Within HSE06 hybrid DFT, tetragonal Ag<sub>2</sub>As<sub>2</sub>Ba in I4/mmm, No. 139 (uniaxially strained by +1.6% along [001]) is found to have a computed E<sub>gap</sub> of 0.0 eV.

Within OFR2, hexagonal NbS in P-6m2, No. 187 is found to have an average volume per atom of 15 Å3/atom. In the lab, it shows a volume of 15.55 Å³/atom (diffraction).

Within DFT (PBEsol), tetragonal Co<sub>3</sub>Ni in I4/mmm, No. 139 (pressure: 2 GPa) is found to have an average Fermi velocity of 3.077 10⁵ m/s, a spin polarization near E<sub>F</sub> of -70.99 % and a highest spin magnetic moment among all atomic sites of 1.735 Bohr magnetons.

ZrTiGeSi3 in C2 (+2.4% uniaxial strain along [001]) was studied in DFT (PBEsol), where its near-Fermi-level density of states (DOS, window half-width ≈ 0.2 eV) equals 0.367 states/eV per atom, its E<sub>strain</sub> equals 7.327 meV per atom and its uniaxial stress σ (positive in tension) equals 6.513 GPa.